Calculated properties

Crystal	Symmetry	Case	Method	Remark	Result	measured
AuInTeSe	P1	-	r2SCAN+D4	doubtful	m_h* (harmonic average over directions) 1.117 m0	-
IrNi2MgB	P4/mmm	-	HSEsol	-	wavenumber of the lowest-lying optical phonon at the Brillouin zone centre (negative if imaginary) 113.0 cm-1	-
Föppl-structure dilithium peroxide	-	-	WC	-	volume per atom 8 Å3/atom	volume = 8.47 Å³/atom (diffraction)
enargite-type copper(I) tetrathiophosphate	-	biaxially strained by -0.5% in the (010) plane	r²SCAN	-	ε_s 10	-
LaYCN2O2	P3m1	-	G0W0+BSE	doubtful	ground-state direct-exciton binding energy 0.743 eV; real part of the complex refractive index at 589 nm with excitonic effects 2.084	-
cubic titanium disulphide	Fd-3m	-	PBEsol+DMFT	-	highest long-lived on-site d-electron moment in the paramagnetic (PM) phase 0.000 μ_B; largest instantaneous d-shell moment m_inst 1.435 μ_B	-
MgPt3S8	R-3m	-	M06-SX	-	calculated energy band gap 0.0 eV	-
BeMg3S3Se	R3m	-	r2SCAN+D3(BJ)-ATM	doubtful	electron effective mass m* 0.42 m0	-
AgPt5	C2/m	-	HSE06	-	wavenumber of the lowest-lying optical phonon at the Brillouin zone centre (negative if imaginary) 72.04 cm-1	-
NbV2RuN4	P3m1	-	PET-MAD-S 1.6 (machine-learned potential)	-	G_VRH 179.0 GPa; Young's modulus E in the Hill approximation 448.5 GPa; elastic tensor component C11 463.6 GPa; elastic tensor component C12 198.0 GPa; elastic tensor component C13 181.6 GPa; elastic tensor component C33 707.1 GPa	-
MoPdGe	P-62m	-	MACE-MPA-0 (machine-learned potential)	doubtful: it relaxed to a cell whose proportions differ from the given one's by over 8%	volume per atom 15 Å3/atom	-
ordered Cd0.6Zn0.4Te	I-4m2	-	PET-MAD-S 1.6 (machine-learned potential)	-	B_0 41 GPa	-
NaScCu2Cl6	R-3	-	PBEsol	-	Debye temperature from elastic wave velocities 207.2 K	-
Ti3S	R-3c	-	r²SCAN	without LO-TO splitting	ω_max(Γ) 493 cm-1	-
AgCuTlInS4	I-4	on the lattice of AgCuTlInSe4	B3LYP	-	calculated smallest direct gap 0.489 eV	-
ordered ZnS0.5Te0.5	C2	-	MS1	-	volume per atom 24 Å3/atom	-
Co2AsPO8	P-1	-	rVV10	-	electron effective mass m* 1.05 m0	-
LaNiAl3	I4mm	-	PBEsol	-	ρ_0λ within the basal plane 13.26 10⁻¹⁶ Ω m²; ρλ along the c-axis 14.55 10⁻¹⁶ Ω m²; Poisson's ratio ν_H in the Hill approximation 0.269; aggregate compressional wave velocity V_P 5.690 km/s; speed of sound (shear waves, polycrystal) 3.201 km/s; Debye temperature from elastic wave velocities 398.3 K	-
BaGeTe2	R-3m	-	PBEsol	-	electron effective mass m* 0.19 m0	-
WPt3	P6_3/mmc	-	PBEsol	-	calculated energy band gap 0.0 eV	-
ScCo2Sn	Fm-3m	under 20 GPa	optB86b-vdW	-	density of states within about 0.2 eV of the Fermi energy 0.407 states/eV per atom; average v_F 3.753 10⁵ m/s; spin polarisation in the vicinity of the Fermi level 59.34 %; maximum local spin moment 0.569 μ_B	ScCo2Sn (Fm-3m) at ambient pressure: ordered moment = 0.55 μB (for Co, magnetization at 5 K)
ordered Mo0.5W0.5Pt5	C2/m	-	HSE06	-	heat of formation -0.2 eV atom⁻¹	-
LiGaSTe	Cc	-	HSE06	doubtful	m_h* (harmonic average over directions) 0.550 m0	-
ordered PbGe0.25Sn0.75	Cm	-	PET-OMat-S (machine-learned potential)	without LO-TO splitting	ω_max(Γ) 175 cm-1	-